Calculated properties

KNaZnS2 in C2/c, monoclinic by r2SCAN meta-GGA → E_f -1.22 eV per atom
Sc2AlO in P63/mmc by WC → electronic density of states near the Fermi level (within about 0.2 eV) 0.411 states/eV per atom
ScZn4Al in F-43m, cubic by r2SCAN meta-GGA (remark: without LO-TO splitting) → ω_max(Γ) 283 1/cm
Mg2SiTe3Se in Cm, monoclinic by SevenNet-0 (machine-learned potential) (remark: doubtful: it relaxed to a cell whose proportions differ from the given one's by over 8%) → transverse elastic wave velocity in the polycrystal 1.532 km s⁻¹, Debye temperature derived from elastic moduli 160.3 K
HfTiPdCu in P4mm, tetragonal by PET-OMat-S (machine-learned potential) (remark: without LO-TO splitting) → ω_max(Γ) 253 1/cm
MgSn5 in Cmmm, orthorhombic by DFT (PBEsol) → bulk modulus 53 GPa
La2NiInC in P4/mmm by HISS (remark: without LO-TO splitting) → ω_max(Γ) 759 1/cm
K3AuSe2 in R-3c, rhombohedral by DFT (PBEsol) → volume per atom 34.1 Å3/atom [lab value: volume = 34.49 Å³/atom (diffraction)]
Sr2Ni2Ru2Si3Ge in C2, -1.5% biaxial strain in the (001) plane by r2SCAN meta-GGA → longest Ru–neighbour distance in the first coordination sphere 2.411 Å, out-of-plane strain normal to (001) 0.660 %
LaCoAl5 in P4/mmm, tetragonal by HSE06 hybrid DFT → volume per atom 18.3 Å3/atom
BiAlO3 in Cm by r2SCAN meta-GGA → volume per atom 11.9 Å3/atom
LiGaSeS in I2_12_12_1, orthorhombic by rSCAN → directional harmonic mean hole mass ⟨1/mh*⟩⁻¹ 0.577 m_0, mixing energy relative to LiGaS2 and LiGaSe2 in the I-42d structure 5.390 meV/atom